{"formula": "Sc₂CSe(112̄0)", "sg": "P3m1, #156", "case": "3.8 Å thin film", "xc": "PET-MAD-S 1.6+D3(BJ) (machine-learned potential)", "surface formation energy [J/m2]": 0.4}
{"formula": "CoAg₃", "sg": "Pm3̄m, #221", "xc": "WC", "remark": "doubtful: it includes the strain energy of another functional's geometry", "ΔE_mix vs. Fm3̄m Ag and Fm3̄m Co [meV per atom]": 389.7}
{"formula": "InGaSSe", "sg": "P6̄m2, #187", "xc": "PBE+D3(BJ)", "a [angstrom]": 3.820, "unit cell dimension c [angstrom]": 16.16}
{"formula": "Cu", "case": "(111)-oriented slab, thickness ≈ 8 Å, Au substituted for the outermost Cu", "xc": "PBE", "⟨d_NN⟩ [angstrom]": 2.551, "vertical distance between the top and bottom atoms [angstrom]": 6.947, "distance from a substituted site to the nearest host atom in the film [angstrom]": 2.860}
{"formula": "Nb₂CSb MAX phase(112̄0)", "case": "6.6 Å thin film", "xc": "PBEsol", "WF [eV]": 4.1}
{"formula": "In₃PAsSb", "sg": "P1, #1", "xc": "MACE-MPA-0 (machine-learned potential)", "cell volume per atom [Å3/atom]": 30}
{"formula": "sphalerite ZnTe(110)", "case": "15.0 Å thin film", "xc": "HSE06@PBE", "VBM depth below vacuum [eV]": 5.6, "experiment": "ionisation energy = 5.76 eV ((110) face)"}
{"formula": "CuPt-ordered Ga₀.₅Al₀.₅As(112̄0)", "case": "4.0 Å thin film", "xc": "HSE06@PBE", "computed minimum direct band gap [eV]": 2.559}
{"formula": "wurtzite ZnO", "sg": "P63mc", "case": "neutral O interstitial, 36-atom cell", "xc": "HSE06@PBE", "computed maximum gap around the Fermi energy [eV]": 2.434, "computed electronic gap between occupied and empty levels [eV]": 2.434, "experiment": "undoped ZnO (P63mc): band gap = 3.44 eV"}
{"formula": "Sn3Si5", "sg": "P-43m", "xc": "PET-OMat-S (machine-learned potential)", "bulk elastic modulus [GPa]": 61}
{"formula": "CuAlH₄", "sg": "Cmmm, #65", "xc": "PBE", "a [angstrom]": 5.979, "unit-cell parameter b [angstrom]": 6.278, "unit cell dimension c [angstrom]": 2.667, "volumetric mass density [g/cc]": 3.137, "⟨d_NN⟩ [angstrom]": 1.790, "minimum atomic pair distance r_min [angstrom]": 1.785}
{"formula": "Li2WO4", "sg": "Fd-3m", "case": "Ta substituting for W, 1 in 4", "xc": "PBE+U", "computed maximum gap around the Fermi energy [eV]": 4.401, "computed electronic gap between occupied and empty levels [eV]": 0.000, "experiment": "undoped Li2WO4 (R-3): optical gap = 4.1 eV (direct-transition Tauc fit, Kubelka-Munk Tauc plot)"}